Calculated properties

Calculations on fergusonite LaNbO4 (C2/c) (+2.4% biaxial strain in the (001) plane) with DFT (PBEsol) yield an atomic volume of 13.9 Å³ per atom. In the lab, unstrained LaNbO4 (C2/c) shows a volume of 13.85 Å³/atom (diffraction).